DFT results

[r2SCAN] Cu2Si [Immm, orthorhombic]: cell volume per atom = 12.0 Å3/atom
[HSE06] Ti4ZnInO2 [P-6m2], +2.4% biaxial strain in the (10-10) plane: cell volume per atom = 13.9 Å3/atom
[LDA] TlSe-type In0.5Ga0.5Te [I4/mcm, tetragonal]: cell volume per atom = 28.1 Å3/atom
[HISS] BiZn4CsAs2 [P4/mmm, tetragonal]: cell volume per atom = 25.5 Å3/atom
[PET-OMat-S (machine-learned potential)] Hf2MoIn [P4/mmm], at 2 GPa: cell volume per atom = 19.9 Å3/atom
[PBEsol] ordered Ti0.5Zr0.5B2 [P6/mmm, hexagonal]: cell volume per atom = 9.2 Å3/atom
[MACE-MPA-0 (machine-learned potential)] ZrNi2Ge [P63/mmc]: cell volume per atom = 14.5 Å3/atom
[r2SCAN] ZnCaO2 [I41/amd, tetragonal]: cell volume per atom = 11.9 Å3/atom
[r2SCAN] In2Au [Fm-3m, cubic], -0.75% [110] uniaxial strain: cell volume per atom = 23.7 Å3/atom [lab value: unstrained In2Au (Fm-3m): volume 22.91 Å³/atom (diffraction)]
[HSE06] AuAlSe2 [P2/c]: cell volume per atom = 22.0 Å3/atom
[r2SCAN] ordered Sc0.25Al0.75N [R3m, rhombohedral], under biaxial strain of -0.75% in the (0001) plane: cell volume per atom = 11.3 Å3/atom
[r2SCAN+SOC] ordered In0.75Al0.25 [Cmmm, orthorhombic]: cell volume per atom = 23.9 Å3/atom
[HSE06] GaInAuCa [C2/m, monoclinic], under 3 GPa: cell volume per atom = 20.9 Å3/atom
[PBEsol] Hf2O [P-3m1, trigonal]: cell volume per atom = 15.0 Å3/atom
[PET-MAD-S 1.6 (machine-learned potential)] GaAlPBi [Pmm2]: cell volume per atom = 25.8 Å3/atom
[PET-MAD-S 1.6 (machine-learned potential)] AlLiI4 [I-4, tetragonal]: cell volume per atom = 40.4 Å3/atom
[HSE06] AlCo2La [R-3m, rhombohedral]: cell volume per atom = 20.9 Å3/atom
[r2SCAN] ScIn2N3 [Cmc21]: cell volume per atom = 15.2 Å3/atom
[MS1] InGaNAs [Pmn21, orthorhombic], under biaxial strain of -1% in the (001) plane: cell volume per atom = 18.8 Å3/atom
[PET-OMAD-S (machine-learned potential)] CsKAuP [P21/m]: cell volume per atom = 30.3 Å3/atom
[HSE06] LaSrO4 [Cm, monoclinic]: cell volume per atom = 16.7 Å3/atom
[vdW-DF2] NbMoO4 [P-421m, tetragonal]: cell volume per atom = 12.2 Å3/atom
[r2SCAN] In4N2PAs [Pm, monoclinic]: cell volume per atom = 20.9 Å3/atom
[SG4] Ga3ScZn2O8 [R-3m, rhombohedral]: cell volume per atom = 10.8 Å3/atom
[PET-MAD-S 1.6 (machine-learned potential)] AlLiRb2F6 [P-3m1, trigonal], under biaxial strain of -3% in the (11-20) plane: cell volume per atom = 13.9 Å3/atom
[PBEsol] ordered Sc0.75Ga0.25N [Cmmm, orthorhombic]: cell volume per atom = 10.8 Å3/atom
[LDA] KYSe2 [R3m]: cell volume per atom = 27.3 Å3/atom
[MACE-MPA-0 (machine-learned potential)] PbSi4C2Ge3 [Imm2]: cell volume per atom = 18.2 Å3/atom
[r2SCAN+D4] AuSbS2 [Pm, monoclinic]: cell volume per atom = 26.5 Å3/atom
[BLYP] cubic HfSrO3 [Pm-3m, cubic], under 10 GPa: cell volume per atom = 13.8 Å3/atom
[PET-MAD-S 1.6 (machine-learned potential)] AlNa2I3 [Immm, orthorhombic]: cell volume per atom = 34.3 Å3/atom
[PBEsol] AlNiCo2 [P4/mmm, tetragonal]: cell volume per atom = 11.0 Å3/atom